{"formula": "S₂ScY₃", "sg": "P4mm", "xc": "anisotropic Eliashberg theory in PBEsol", "T_c (aniso. Eliashberg) [K]": 0.3}
{"formula": "Br₃ClS", "sg": "Pc", "xc": "rev-vdW-DF2", "volume [Å3/atom]": 30.4}
{"formula": "Bi₂LiPt", "sg": "P-3m1", "xc": "r²SCAN", "heat of formation [eV atom⁻¹]": -0.42}
{"formula": "AlTc₃Th₂", "sg": "P6₃/mmc", "xc": "r²SCAN", "net magnetic moment μ [μB per atom]": 0.00}
{"formula": "Al₂LuO₆Sc", "sg": "R3", "case": "temperature: 300, grain: 20", "xc": "Boltzmann equation in PET-MAD, on a structure that the potential relaxed and DFT didn't", "relative coherence contribution to the lattice thermal conductivity at 300 K (BTE, machine-learned potential) [%]": 6, "τ_4ph⁻¹/τ_tot⁻¹ for heat-carrying phonons at T = 300 K (machine-learned potential, Boltzmann equation) [%]": 3, "Λ_50 at 300 K (phonon BTE, MLIP) [nm]": 92.8, "orientationally averaged lattice thermal conductivity κ_lat with grain-boundary scattering (d = 20 nm, T = 300 K, ML potential, BTE) [W/m-K]": 2.79}
{"formula": "La₄Se₃Sn", "sg": "Pm-3m", "xc": "r2SCAN+rVV10", "net magnetic moment μ [μB per atom]": 0.00}
{"formula": "H₃InK", "sg": "Pm-3m", "xc": "PBEsol", "heat of formation [eV atom⁻¹]": -0.02}
{"formula": "Au₄Cs", "sg": "P-6m2", "case": "element: Au", "xc": "r2SCAN, with a core hole", "average Au 4f7/2 binding energy (core-hole method) [eV]": 83.90, "range of Au 4f7/2 core-level binding energies across sites [eV]": 0.06}
{"formula": "AuBaLi₈", "sg": "P-3m1", "xc": "r2SCAN+rVV10", "ρ [g/cm^3]": 2.75, "E_coh per atom [eV atom⁻¹]": 1.98, "Fermi-level density of states [per eV per atom]": 0.396}
{"formula": "BaCu₂Sb₂", "sg": "P4/nmm", "xc": "r2SCAN+rVV10", "width of the hyperbolic energy window [eV]": 0.23, "chroma": 10, "lightness in CIE L*a*b* colour space": 69, "CIELAB a*": -2, "CIELAB yellow-blue coordinate b*": -10, "lowest of the three principal plasma energies [eV]": 2.42}
{"formula": "Cs₃InP₂", "sg": "C2/m", "xc": "r2SCAN+rVV10", "volume [Å3/atom]": 44.3, "measured": "Cs3InP2 (P-1): volume = 38.09 Å³/atom (diffraction)"}
{"formula": "BiTeI", "sg": "C2/m", "xc": "r2SCAN+D4", "net magnetic moment μ [μB per atom]": 0.00}
{"formula": "Cd₂Li₂Zn", "sg": "R-3m", "xc": "PBEsol", "volume [Å3/atom]": 16.7}
{"formula": "Mo₂NaS₄", "sg": "P2/c", "xc": "r²SCAN", "site magnetic moment (max.) [Bohr magnetons]": 1.01, "volume magnetization μ_0M [T]": 0.00, "abs(P(E_F)) [%]": 0.0, "energy of the lowest non-ferromagnetic order relative to the ferromagnetic state [meV per magnetic atom]": -12}
{"formula": "Ga₄Ge₂Pt₃", "sg": "I4/mmm", "xc": "r²SCAN", "solar absorption efficiency of a flat surface [%]": 29, "plasmonic quality factor −ε_1/ε_2 at 800 nm": 0.92, "R(800 nm) [%]": 74, "luminous transmittance in daylight (10 nm film) [%]": 34, "800 nm reflectivity contrast between light polarizations [points]": 5}
{"formula": "SrUON2", "sg": "P4/mmm", "xc": "r²SCAN", "heat of formation [eV atom⁻¹]": -2.08}